Simulation summary

## tetragonal WGa8 [No. 139]
DFT-HSE06 results
calculated band gap: 0.00 eV

## trigonal Ba3SrFe2Se9 [No. 156], at 1.5 GPa
WC results
remark: not the ground state
net moment: 0.01 μB per atom

## monoclinic InGa6P4Sb3 [No. 8], +1.5% uniaxial strain along [010], other dimensions held
DFT-r2SCAN results
calculated band gap: 0.37 eV

## orthorhombic HgBrI [No. 36], at 2 GPa
DD-RSH-CAM results
calculated smallest direct gap: 3.312 eV
median energy of the optical transitions: 7.095 eV
measured: HgBrI (alloy, Cmc21) at ambient pressure: band gap 2.7 eV (approximate absorption edge from UV-vis diffuse reflectance)

## cubic CoNiSn [No. 216]
DFT-PBEsol results
remark: not the ground state; without LO-TO splitting
top optical phonon: 247 cm⁻¹

## Nb3Pd4 [I4/mmm]
BLYP results
density of states within about 0.2 eV of the Fermi level: 0.927 states/eV per atom

## tetragonal CrPt6Sn [No. 123], on the lattice of CrRh6Sn
DFT-PBEsol results
density of states within about 0.2 eV of the Fermi level: 0.931 states/eV per atom
spin polarisation near the Fermi level: 58.68 %
largest spin moment on one atom: 2.497 μB

## monoclinic C6H4ClNO [No. 4], -1% biaxial strain in the (100) plane
rVV10 results
calculated band gap: 0.51 eV

## tetragonal CaIrFeGe2 [No. 119]
PBEsol+DMFT results
largest lasting moment of a d shell in the paramagnet: 0.834 μB
largest instantaneous moment of a d shell: 1.890 μB
mass enhancement of the quasiparticles: 1.743

## triclinic Ag3AuHg2O8 [No. 2], -2% uniaxial strain along [100]
DFT-r2SCAN results
energy relative to the unstrained cell: 1.688 meV/atom
uniaxial stress, positive in tension: -1.923 GPa

## monoclinic ordered Rb0.5Na0.5Cu2Cl2I [No. 6]
DFT-HSE06 results
remark: doubtful
hole mass (harmonic mean over directions): 2.280 m_e

## orthorhombic Ti3WN6 [No. 36], on the lattice of Zr3WN6
DFT-HSE06 results
calculated band gap: 1.87 eV

## CsZnP [P-6m2], -2.4% uniaxial strain along [1-100]
r2SCAN+D3(BJ) results
remark: doubtful
mean electron mass: 0.57 electron masses

## cubic ordered Nb3In0.5Ga0.5 [No. 200], +2.4% uniaxial strain along [111], other dimensions held
DFT-HSE06 results
remark: doubtful: the cells may differ in a second way, such as a distortion that only some of them made, so their differences needn't come from the stated change
density of states within about 0.2 eV of the Fermi level: 0.873 states/eV per atom

## monoclinic TiTa3C4 [No. 12]
DFT-r2SCAN results
mean distance from the Ti site to its 6 nearest neighbours: 2.207 Å

## cubic PtAg [No. 221]
vdW-DF2 results
density of states within about 0.2 eV of the Fermi level: 1.213 states/eV per atom
mean Fermi velocity: 2.931 10⁵ m/s

## orthorhombic CuCd2GaSe4 [No. 31]
evGW@r2SCAN results
remark: doubtful
extinction coefficient at 589 nm: 0.238

## trigonal Nb2Ti4Mo3 [No. 164]
DFT-PBEsol results
density of states within about 0.2 eV of the Fermi level: 1.503 states/eV per atom

## tetragonal Sr2Pt3LiSb4 [No. 115]
PET-OMat-S (machine-learned potential) results
energy of formation: -0.80 eV per atom

## monoclinic AsP [No. 12]
DFT-PBEsol results
calculated band gap: 0.00 eV
measured: P0.5As0.5 (alloy, Cmce): band gap 0.26 eV (absorption edge from polarised infrared reflection)

## tetragonal MoCo4Ga3 [No. 123]
DFT-HSE06 results
remark: doubtful: a missing or small moment may come from starting with too little spin, or none
energy of formation: 0.07 eV per atom

## tetragonal AgSbF4 [No. 123]
PET-MAD-S 1.6+D3(BJ) (machine-learned potential) results
elastic constant C44: 21.11 GPa
Poisson's ratio (Hill average): 0.333
longitudinal speed of sound in a polycrystal: 4.741 km/s
transverse speed of sound in a polycrystal: 2.372 km/s
elastic Debye temperature: 325.4 K

## Pt2AgAuGa4 [Pm], +2% biaxial strain in the (010) plane
DFT-r2SCAN results
volume: 16.9 Å³ per atom

## MnNi2 [Immm]
DFT (LDA) results
remark: not the ground state
density of states within about 0.2 eV of the Fermi level: 1.658 states/eV per atom
mean Fermi velocity: 2.045 10⁵ m/s
spin polarisation near the Fermi level: 45.94 %
largest spin moment on one atom: 1.336 μB

## ZrTa2Ti3Ge2Si [Amm2]
DFT-r2SCAN results
reflectance at 589 nm: 60.41 %
refractive index at 589 nm: 3.224
refractive index at 193 nm: 2.192
extinction coefficient at 193 nm: 2.055

## orthorhombic ZrPtGe [No. 62], -0.5% biaxial strain in the (001) plane
PET-OMat-S (machine-learned potential) results
energy relative to the unstrained cell: 0.788 meV/atom
mean in-plane stress, positive in tension: -1.465 GPa

## orthorhombic Mn2CoPd3 [No. 65]
SevenNet-l3i5 (machine-learned potential) results
shear modulus (Hill average): 44.38 GPa
Young's modulus (Hill average): 118.2 GPa
Poisson's ratio (Hill average): 0.331
longitudinal speed of sound in a polycrystal: 4.341 km/s
transverse speed of sound in a polycrystal: 2.180 km/s
elastic Debye temperature: 298.7 K

## orthorhombic sulfurous anhydride [No. 41], at 3 GPa
HSE06+D3 results
lattice constant a: 5.717 Å
lattice constant b: 5.593 Å
lattice constant c: 5.730 Å
density: 2.322 g/cm³
mean distance to the nearest neighbour: 1.423 Å
shortest distance from S to its first shell of neighbours: 1.423 Å
measured: SO2 (Aea2): a = 6.07, b = 5.94, c = 6.14 Å (143 K, diffraction, on the paper's own axes); SO2 (phase not stated) at ambient pressure: density 1.9 g/cm³

## orthorhombic Ta5V3N8 [No. 38]
DFT-PBEsol results
elastic Debye temperature: 652.7 K

## rock-salt ZnO [Fm-3m], -1.5% uniaxial strain along [111]
TASK results
mean electron mass: 0.25 electron masses
measured: unstrained ZnO (P63mc): electron mass 0.24 m_e (298 K)

## monoclinic SrCaAgMg [No. 8]
DFT-r2SCAN results
energy of formation: -0.13 eV per atom

## cubic Pt7Pb [No. 225], -1% biaxial strain in the (110) plane
SevenNet-0 (machine-learned potential) results
energy relative to the unstrained cell: 1.553 meV/atom
mean in-plane stress, positive in tension: -1.496 GPa